Within PET-OMat-S (machine-learned potential), tetragonal CoPtNi (I4mm) is found to have an elastic stiffness constant C<sub>44</sub> of 124.4 GPa, a Voigt-Reuss-Hill Poisson ratio ν<sub>VRH</sub> of 0.283, a polycrystalline longitudinal sound velocity of 4.830 km s⁻¹, a transverse sound velocity v<sub>t</sub> of the polycrystalline aggregate of 2.658 km s⁻¹ and a Debye temperature Θ<sub>D</sub> from the average sound velocity of 379.1 K.
InGaAlP3 (P3m1) was studied in PBEsol, where its mean atomic volume equals 21.9 Å3/atom.
rhombohedral Li<sub>6</sub>SbBi (R-3m) (+1% biaxial strain in the (0001) plane, other dimensions held) was studied in PBE, where its m<sub>e</sub>* equals 0.33 mₑ.
Within r²SCAN+rVV10, monoclinic W<sub>2</sub>Se<sub>3</sub>S (Cm) (+1.6% biaxial strain in the (001) plane) is found to have a mean atomic volume of 20.6 Å3/atom.
Within rigid-ion Morse (force field), orthorhombic ZrSnO<sub>4</sub> (Cmmm) (-1% biaxial strain in the (010) plane) (remark: without LO-TO splitting) is found to have a maximum zone-center phonon frequency (no LO-TO splitting) of 918 1/cm.
Within LDA, cubic barium dichloride is found to have a mean atomic volume of 30.3 Å3/atom. Experimentally, it has a volume of 32.95 Å³/atom (diffraction).
Nb4CN3 (Imm2) (+3.6% uniaxial strain along [010]) was studied in MACE-MPA-0 (machine-learned potential), where its mean atomic volume equals 11.3 Å3/atom.
monoclinic Y<sub>2</sub>Sc<sub>3</sub>N<sub>5</sub> (C2/m) was studied in PBEsol, where its formation energy from the elements equals -1.96 eV atom⁻¹.
Within PBE, trigonal TaGeC<sub>2</sub> (P3m1) (P3m1 order with 38% unlike pairs) (remark: doubtful: it includes the strain energy of another functional's geometry) is found to have an energy relative to the P63mc ordering of -43.02 meV per atom.
Sr3Hf3Al16 (C2/m) was studied in PET-OMAD-S (machine-learned potential), where its mean atomic volume equals 20.1 Å3/atom.
Within MACE-MPA-0 (machine-learned potential), gamma-trisilicon tetranitride is found to have a total energy with respect to the P31c structure of 145.9 meV per atom.
Within PBEsol, monoclinic Sn<sub>2</sub>CGe (Pm) (at 12 GPa) is found to have a DOS near E<sub>F</sub> (about ±0.2 eV) of 0.370 states/eV per atom.
orthorhombic NbSnReWS<sub>8</sub> (Pmm2) was studied in r²SCAN+D3(BJ), where its mean atomic volume equals 19.5 Å3/atom.
monoclinic Hf<sub>2</sub>TiWN<sub>4</sub> (P2/m) was studied in MACE-MPA-0 (machine-learned potential), where its isotropic shear modulus μ (Hill approximation) equals 105.6 GPa, its aggregate Young's modulus Y (VRH) equals 280.4 GPa, its Voigt-Reuss-Hill Poisson ratio ν<sub>VRH</sub> equals 0.328, its polycrystalline longitudinal sound velocity equals 5.759 km s⁻¹, its transverse sound velocity v<sub>t</sub> of the polycrystalline aggregate equals 2.914 km s⁻¹ and its Debye temperature Θ<sub>D</sub> from the average sound velocity equals 440.5 K.
Within GFN1-xTB (tight binding), monoclinic GeSi<sub>5</sub>N<sub>8</sub> (Pm) (+2% biaxial strain in the (001) plane) is found to have a mean atomic volume of 11.8 Å3/atom.
Within r²SCAN+D3(BJ), monoclinic Ta<sub>2</sub>MoReS<sub>8</sub> (Cm) is found to have a smallest first-neighbour distance of sulfur of 2.382 Å and a d<sub>max</sub> from S to its first coordination shell of 2.465 Å.
tetragonal barium aluminum tantalate (Ba<sub>2</sub>AlTaO<sub>6</sub>) (P4/mmm) was studied in PBEsol, where its a-axis length equals 3.997 Å, its unit cell dimension c equals 7.997 Å, its crystal density equals 7.519 g/cm^3, its mean nearest-neighbour distance equals 2.130 Å, its smallest first-neighbour distance of tantalum equals 1.972 Å and its d<sub>max</sub> from Ta to its first coordination shell equals 1.999 Å.
tetragonal Pb<sub>2</sub>TiSnO<sub>6</sub> (P4/mmm) (at 8 GPa) was studied in MACE-MPA-0+D3(BJ) (machine-learned potential), where its mean atomic volume equals 12.5 Å3/atom.
rhombohedral CuAl (R-3m) was studied in SevenNet-0 (machine-learned potential), where its formation energy from the elements equals -0.15 eV atom⁻¹. Experiment gives CuAl (C2/m) a formation enthalpy of -9.8 kcal/mol (298 K).
monoclinic HfNbSe<sub>4</sub> (P2/m) (at 3 GPa) was studied in r²SCAN+rVV10, where its DOS near E<sub>F</sub> (about ±0.2 eV) equals 0.388 states/eV per atom.
tetragonal BaMnSb<sub>2</sub> (I4/mmm) was studied in PET-OMat-S (machine-learned potential), where its mean atomic volume equals 30.5 Å3/atom. In experiments on BaMnSb2 (I4/mmm), the volume is 31.22 Å³/atom (diffraction).
Within PBE, hexagonal Ge<sub>3</sub>Si<sub>3</sub>N<sub>8</sub> (P-6) (+0.8% biaxial strain in the (11-20) plane) is found to have an E<sub>strain</sub> of 1.575 meV per atom and an avg. in-plane stress (+ = tension) of 3.065 GPa.
orthorhombic ZrVMo<sub>2</sub>Si<sub>4</sub> (Pmm2) was studied in PBE, where its crystal density equals 6.013 g/cm^3, its mean nearest-neighbour distance equals 2.562 Å, its a-axis length equals 3.013 Å, its unit-cell edge length b equals 7.842 Å, its unit cell dimension c equals 5.218 Å and its average distance from the V site to its 12 nearest neighbors equals 2.824 Å.
rhombohedral Rb<sub>2</sub>Mn<sub>3</sub>ZrF<sub>12</sub> (R-3m) was studied in PBE+U, where its a-axis length equals 7.686 Å and its unit cell dimension c equals 20.09 Å.
Within PET-OMat-S (machine-learned potential), monoclinic TiV<sub>3</sub>O<sub>8</sub> (Cm) (-2.4% biaxial strain in the (001) plane) is found to have an E<sub>strain</sub> of 11.42 meV per atom and an avg. in-plane stress (+ = tension) of -6.109 GPa.
Within PBE, tetragonal Sr<sub>2</sub>HfSnO<sub>6</sub> (I4/m) is found to have a mean atomic volume of 13.8 Å3/atom.
tetragonal ZnGeO<sub>2</sub> (P4mm) was studied in rev-vdW-DF2, where its mean atomic volume equals 14.2 Å3/atom.
Within PET-MAD-S 1.6 (machine-learned potential), LaIr3Si2 (P6/mmm) is found to have a formation energy from the elements of -1.02 eV atom⁻¹.
Within r2SCAN, wurtzite indium monoantimonide (P6<sub>3</sub>mc) (+1% biaxial strain in the (0001) plane) is found to have a mean atomic volume of 35.8 Å3/atom. In the lab, unstrained InSb (F-43m) shows a volume of 33.98 Å³/atom (diffraction).
cubic Ba<sub>2</sub>BiTaO<sub>6</sub> (Fm-3m) (+2% uniaxial strain along [111]) was studied in r2SCAN, where its mean atomic volume equals 16.0 Å3/atom.
Hf4CN3 (I4/mmm) (at 8 GPa) was studied in LAK, where its DOS near E<sub>F</sub> (about ±0.2 eV) equals 0.234 states/eV per atom.
Within PW91, cubic gallium monophosphide (+2% uniaxial strain along [110], other dimensions held) (remark: doubtful) is found to have a m<sub>e</sub>* of 0.19 mₑ. Measurements on GaP (F-43m) find an electron mass of 0.25 m_e (n-type, cyclotron mass, B along [100], pulsed-field cyclotron resonance).